Calculated properties

formula & symmetry & theory & remark & ω$_{max}$(Γ) [cm⁻¹] & measured \\
\hline
layered LiCoO2 & R-3m & PET-OMat, harmonic, on a structure that the potential relaxed and DFT didn't & without LO-TO splitting & 566 & highest zone-centre phonon = 595 cm⁻¹ (rhombohedral layered, Raman spectroscopy) \\
rubidium hexafluorozirconate & P-3m1 & revPBE & without LO-TO splitting & 539 & - \\
dodecacalcium hepta-aluminate & I-4 & optB88-vdW & without LO-TO splitting & 910 & - \\
PbF2 & Fm-3m & PBE0 & without LO-TO splitting & 243 & highest zone-centre phonon = 257 cm⁻¹ (300 K, Raman scattering) \\
2H-aluminium nitride & - & BEEF-vdW & without LO-TO splitting & 713 & AlN (F-43m): highest zone-centre phonon = 646 cm⁻¹ (film, infrared spectroscopic ellipsometry) \\
1T-stannic sulfide & - & PBE0 & without LO-TO splitting & 356 & highest zone-centre phonon = 339 cm⁻¹ (single crystal, room-temperature far-infrared reflectivity) \\
rock-salt CoO & Fm-3m & DFT-PBEsol & without LO-TO splitting & 372 & highest zone-centre phonon = 335.2 cm⁻¹ (295 K, infrared reflectivity) \\
manganese tungsten oxide & P2/c & r2SCAN+rVV10 & without LO-TO splitting & 842 & highest zone-centre phonon = 885 cm⁻¹ (wolframite, 298 K, highest Raman-active mode, Ag; infrared modes not listed, Raman spectroscopy) \\
cubic SrF2 & Fm-3m & LAK & without LO-TO splitting & 297 & highest zone-centre phonon = 383 cm⁻¹ (fluorite, 300 K) \\
manganese metatitanate-I & - & PBE+U & without LO-TO splitting & 659 & highest zone-centre phonon = 684 cm⁻¹ (ilmenite, ceramic, 300 K, Raman spectroscopy) \\
rock-salt lead monosulfide & - & revPBE+D3 & without LO-TO splitting & 83 & highest zone-centre phonon = 65 cm⁻¹ (at 300 K) \\